With HSE06@PBE, we obtain for α-alane (AlH3) (+1.5% equibiaxial strain in (0001), other strain components zero) a calculated smallest direct gap of 3.641 eV. In experiments on unstrained AlH3 (R-3c), the optical gap is 3.72 eV (powder, UV-vis diffuse reflectance absorption edge). Calculations on GaAl2P2As [I-4m2] with DFT (LDA) yield a calculated smallest direct gap of 1.587 eV. With GFN1-xTB (tight binding), we obtain for zinc-blende BN (biaxially strained by +3% in the (001) plane) a calculated smallest direct gap of 8.961 eV. As measured, BN (hexagonal (h-BN), P63/mmc) has a smallest direct gap of 6.45 eV (film, doped, 300 K, photocurrent excitation spectroscopy). Calculations on KYO2 [R-3m] with DFT-PBEsol yield a calculated smallest direct gap of 4.206 eV.